Within MACE-MPA-0 (machine-learned potential), CuCd5O6 (P31m, no. 157) is found to have an average volume per atom of 16 Å3/atom. RuWO5 (Amm2, no. 38) (+0.75% biaxial strain parallel to (100)) was studied in PET-OMat-S (machine-learned potential), where its average volume per atom equals 14 Å3/atom. KBiHf2O6 (Amm2, no. 38) was studied in DFT-PBEsol, where its average volume per atom equals 14 Å3/atom. delta-TaN (Fm-3m) was studied in DFT-r2SCAN, where its average volume per atom equals 11 Å3/atom. Experiment gives TaN (P6/mmm) a volume of 11.31 Å³/atom (diffraction). Within SevenNet-l3i5 (machine-learned potential), Mn3IrN (P-4m2, no. 115) (uniaxially strained by -2.4% along [100]) (remark: doubtful) is found to have an average volume per atom of 12 Å3/atom. Experiment gives unstrained Mn3IrN (Pm-3m) a volume of 11.98 Å³/atom (diffraction). BAlNSb (R3m, no. 160) (at p = 4 GPa) was studied in DFT (LDA), where its average volume per atom equals 13 Å3/atom. Ga4SeTe5 (Cm, no. 8) (at p = 4 GPa) was studied in r2SCAN+D3(BJ), where its average volume per atom equals 25 Å3/atom. NiAs-type MoN (P63/mmc) (+1% biaxial strain in the (0001) plane) was studied in DFT-PBEsol, where its average volume per atom equals 10 Å3/atom. Measurements on unstrained MoN (P63mc) find a volume of 10.01 Å³/atom (diffraction). Within MACE-MPA-0 (machine-learned potential), B20 NiSi (P213) is found to have an average volume per atom of 11 Å3/atom. In experiments on NiSi (Pnma), the volume is 12.10 Å³/atom (diffraction). Within PW91, TaNbC2 (P4/mmm, no. 123) is found to have an average volume per atom of 11 Å3/atom. Within r2SCAN+rVV10, In2As4N3Sb3 (P3m1) is found to have an average volume per atom of 21 Å3/atom. Within optB88-vdW, IrSb3 (Im-3) is found to have an average volume per atom of 27 Å3/atom. In the lab, it shows a volume of 24.73 Å³/atom (diffraction). Hf2N2S (P-3m1, no. 164) was studied in DFT-PBE, where its average volume per atom equals 14 Å3/atom. Within PBEsol+D3, rocksalt AgCl is found to have an average volume per atom of 20 Å3/atom. Experimentally, it has a volume of 21.33 Å³/atom (diffraction). natrite (Na2CO3) (uniaxially strained by +1% along [001]) was studied in DFT-PBEsol, where its average volume per atom equals 12 Å3/atom. Measurements on unstrained Na2CO3 (C2/m) find a volume of 11.56 Å³/atom (295 K, diffraction). Ca2BiTaO6 (I4/m, no. 87) was studied in MACE-MPA-0 (machine-learned potential), where its average volume per atom equals 15 Å3/atom.